Computed values

At the DFT (r2SCAN) level, Fe2NiIrPt (space group Cm) shows an atomic volume of 13.1 Å³ per atom.
Measurements on V2O5 (Pmmn) find a volume of 12.80 Å³/atom (292 K, diffraction). At the DFT (r2SCAN) level, V2O5 (space group I213) (spin-unpolarized) shows an atomic volume of 19.6 Å³ per atom.
When SnCl2 (Pnma) is measured, the volume is 26.49 Å³/atom (diffraction). According to r²SCAN+rVV10, SnCl2 (space group Pmn21) has an atomic volume of 25.8 Å³ per atom.
At the DFT (r2SCAN) level, Cs4TaS4I (space group Pmc21) shows an atomic volume of 46.1 Å³ per atom.
Experiment gives TbB3O6 (C2/c) a volume of 9.72 Å³/atom (293 K, diffraction). At the DFT-PBE level, TbB3O6 (space group Ibam) shows an atomic volume of 10.1 Å³ per atom.
According to r²SCAN+rVV10, AlAsO3 (space group Pnma) has an atomic volume of 9.8 Å³ per atom.
According to r²SCAN+U, Li2NiIO6 (space group P1) has an atomic volume of 10.3 Å³ per atom.
According to DFT (r2SCAN), Li2Pt3Cu (space group P63/mmc) has an atomic volume of 13.6 Å³ per atom.
According to r²SCAN+D4, Li2(H2PO4)2·H2O (space group P1) has an atomic volume of 9.7 Å³ per atom.
At the DFT (r2SCAN) level, Nb5NiAuGa (space group Fmmm) shows an atomic volume of 16.7 Å³ per atom.
At the DFT (r2SCAN) level, CaBi2S4 (space group R-3m) shows an atomic volume of 26.2 Å³ per atom.
According to DFT (r2SCAN), Li5CuO3 (space group Immm) has an atomic volume of 9.4 Å³ per atom.
According to r²SCAN+U, KCr2F6 (space group C2/c) has an atomic volume of 15.5 Å³ per atom.
At the r²SCAN+rVV10 level, LiAlSbI7 (space group P21) shows an atomic volume of 39.0 Å³ per atom.
At the r²SCAN+U level, MnWMoO7 (space group R3) shows an atomic volume of 19.9 Å³ per atom.
According to DFT (r2SCAN), CeB4C2 (space group I4/mmm) has an atomic volume of 8.5 Å³ per atom.
At the DFT (r2SCAN) level, YPtSn (space group P4/nmm) shows an atomic volume of 22.6 Å³ per atom.
In experiments on KSbSe2 (P-1), the volume is 30.48 Å³/atom (diffraction). According to DFT-PBE, KSbSe2 (space group P2/c) has an atomic volume of 34.6 Å³ per atom.
At the DFT-PBE level, Y7As3 (space group P63mc) shows an atomic volume of 26.7 Å³ per atom.
At the DFT-PBE level, LiOH·2H2O (space group Pm) shows an atomic volume of 8.5 Å³ per atom.
At the DFT (r2SCAN) level, WCr2RuRh6 (space group Amm2) shows an atomic volume of 13.7 Å³ per atom.
At the DFT (r2SCAN) level, ZrPd2 (space group I4/mmm) shows an atomic volume of 17.2 Å³ per atom.
At the DFT-PBE level, MnPdAu2 (space group I4/mmm) shows an atomic volume of 16.4 Å³ per atom.
At the DFT (r2SCAN) level, Sc2NiSi2 (space group C2/m) shows an atomic volume of 16.1 Å³ per atom.
In the lab, FeVMoO7 (P-1) shows a volume of 14.30 Å³/atom (153 K, diffraction). According to DFT (r2SCAN), FeVMoO7 (space group R3) has an atomic volume of 17.4 Å³ per atom.
According to DFT (r2SCAN), thiospinel NiCo2S4 has an atomic volume of 14.4 Å³ per atom.
Experiment gives BiO2 (P21/m) a volume of 23.80 Å³/atom (298 K, diffraction). At the DFT (r2SCAN) level, BiO2 (space group P2/c) shows an atomic volume of 14.6 Å³ per atom.
According to DFT (r2SCAN), Hf2Ta2O9 (space group P21/c) has an atomic volume of 10.3 Å³ per atom.
At the DFT-PBE level, Li3Cr5Te8 (space group R-3m) shows an atomic volume of 23.5 Å³ per atom.
According to hybrid DFT (HSE06), Mg2AlTaN4 (space group P2/m) has an atomic volume of 9.8 Å³ per atom.
At the DFT (r2SCAN) level, Y2Co15Ni2 (space group R-3m) shows an atomic volume of 12.6 Å³ per atom.
At the DFT (r2SCAN) level, Cs2SiSe3 (space group C2/m) shows an atomic volume of 37.8 Å³ per atom.